{"compound": "ZrVSi", "space_group": "P4/nmm, No. 129", "method": "hybrid DFT (HSE06)", "computed electronic band gap [eV]": 0.00}
{"compound": "beta-TeO₃", "method": "DFT (r2SCAN)", "volume per atom [A^3/atom]": 11.5, "expt.": "volume 11.27 Å³/atom (diffraction)"}
{"compound": "Mo₃S₄Se₂", "space_group": "P3m1, No. 156", "system": "using the Zr₃S₄Se₂ cell parameters", "method": "r2SCAN+rVV10", "remark": "doubtful: two programs disagree under rVV10", "density of states within about 0.2 eV of the Fermi energy [states/eV per atom]": 0.620, "spin polarization near EF [%]": 99.99, "highest spin magnetic moment among all atomic sites [Bohr magnetons]": 1.796}
{"compound": "In₂AlNSb₂", "space_group": "P3m1, No. 156", "system": "at 2 GPa", "method": "DFT (PBEsol)", "density of states within about 0.2 eV of the Fermi energy [states/eV per atom]": 0.223, "directionally averaged bare plasma frequency [eV]": 2.349, "bare in-plane plasma frequency ωp,ab [eV]": 2.620, "ωp ∥ c [eV]": 1.681, "direction-averaged ρλ [10⁻¹⁶ Ω m²]": 52.22, "ρλ perpendicular to the c-axis [10⁻¹⁶ Ω m²]": 43.17}
{"compound": "ZnSF", "space_group": "C2, No. 5", "method": "DFT (r2SCAN)", "lattice constant a [Å]": 8.053, "b [Å]": 6.224, "lattice parameter c [Å]": 5.969, "mass per unit volume [g/cm³]": 3.252, "nearest-neighbor distance averaged over all atoms [Å]": 1.986, "average bond length from S to its 3 closest atoms [Å]": 2.241}
{"compound": "pyrochlore Lu₂V₂O₇", "system": "at 12 GPa", "method": "r2SCAN+SOC", "total magnetic moment per atom [Bohr magnetons per atom]": 0.18, "expt.": "Lu2V2O7 (pyrochlore, Fd-3m) at ambient pressure: saturation moment per atom 0.169 μB (4.2 K)"}
{"compound": "PSeCl", "space_group": "P3m1", "method": "HSE06+D3", "mass per unit volume [g/cm³]": 3.634, "nearest-neighbor distance averaged over all atoms [Å]": 2.511, "lattice constant a [Å]": 3.552, "lattice parameter c [Å]": 6.081, "mean P-site bond distance (CN = 6) [Å]": 2.533}
{"compound": "MgCdZnO₃", "space_group": "P6₃mc, No. 186", "method": "r2SCAN+rVV10", "computed smallest direct gap [eV]": 0.991}
{"compound": "PdNiSi", "space_group": "P4/nmm, No. 129", "system": "using the PdNiGe cell parameters", "method": "DFT (LDA)", "density of states within about 0.2 eV of the Fermi energy [states/eV per atom]": 0.146}
{"compound": "CoPd₃", "space_group": "I4/mmm, No. 139", "method": "DFT (r2SCAN)", "volume per atom [A^3/atom]": 14.2}
{"compound": "FeO", "space_group": "P4₂/mmc, No. 131", "system": "using the CuO cell parameters", "method": "LDA+U", "total magnetic moment per atom [Bohr magnetons per atom]": 2.00}
{"compound": "Ba₃CaFe₂S₉", "space_group": "P3m1, No. 156", "method": "rMS-RPBEl", "remark": "not the ground state; doubtful: it includes the strain energy of another functional's geometry", "E_form [eV atom⁻¹]": -0.94}
{"compound": "LuTi₂Al₄", "space_group": "I4/mmm, No. 139", "method": "OFR2", "density of states within about 0.4 eV of the Fermi energy [states/eV per atom]": 0.872}
{"compound": "Ti₅Pt₃", "space_group": "Im3̄m, No. 229", "system": "using the Ti₅Rh₃ cell parameters", "method": "DFT (r2SCAN)", "nearest-neighbor distance averaged over all atoms [Å]": 2.687, "mean Pt-site bond distance (CN = 8) [Å]": 2.687}
{"compound": "ZrMn2O6", "space_group": "P-31m", "system": "at 5 GPa", "method": "DFT (PBEsol)", "remark": "not the ground state", "computed electronic band gap [eV]": 1.07}
{"compound": "BeCaSnSiP₄", "space_group": "I4̄, No. 82", "method": "hybrid DFT (HSE06)", "computed smallest direct gap [eV]": 1.898}
{"compound": "ordered Cs₀.₅Rb₀.₅LiSe", "space_group": "P4mm, No. 99", "system": "using the CsRbLi₂S₂ cell parameters", "method": "DD-RSH-CAM", "computed smallest direct gap [eV]": 4.209}
{"compound": "MnRh₂Al₃", "space_group": "P4/mmm, No. 123", "method": "DFT (PBEsol)", "single-crystal elastic constant C13 [GPa]": 132.6, "single-crystal elastic constant C33 [GPa]": 241.9, "single-crystal elastic constant C44 [GPa]": 128.3, "highest spin magnetic moment among all atomic sites [Bohr magnetons]": 1.733, "Poisson's ratio from the Hill-averaged bulk and shear moduli": 0.268, "longitudinal sound speed in the polycrystalline material [km s⁻¹]": 6.613}
{"compound": "Hf2ZrSe2Te4", "space_group": "P3m1", "system": "+1.6% uniaxial strain along [11-20]", "method": "rVV10", "density of states within about 0.2 eV of the Fermi energy [states/eV per atom]": 0.225, "strain energy Es [meV per atom]": 1.492, "uniaxial stress (tension positive) [GPa]": 1.097}
{"compound": "Nb₅Mo₃", "space_group": "P4/mmm, No. 123", "system": "at 3 GPa", "method": "DFT (r2SCAN)", "volume per atom [A^3/atom]": 16.8}
{"compound": "SnSi₂", "space_group": "P2/m, No. 10", "method": "GFN1-xTB (tight binding)", "volume per atom [A^3/atom]": 25.0}
{"compound": "Li₂ThGeSeS₃", "space_group": "Pm, No. 6", "method": "DFT (r2SCAN)", "remark": "doubtful: the cell and its end members may not have kept one structure", "ΔH_mix relative to Li₂ThGeSe₄ (P2/m) and Li₂ThGeS₄ (P2/m) [meV per atom]": 7.005}
{"compound": "AgCoPd2As2", "space_group": "P-4m2", "method": "DFT (PBEsol)", "density of states within about 0.2 eV of the Fermi energy [states/eV per atom]": 0.679, "spin polarization near EF [%]": 3.39, "highest spin magnetic moment among all atomic sites [Bohr magnetons]": 0.919}
{"compound": "AgPdP", "space_group": "F-43m", "method": "MACE-MPA-0 (machine-learned potential)", "volume per atom [A^3/atom]": 17.2}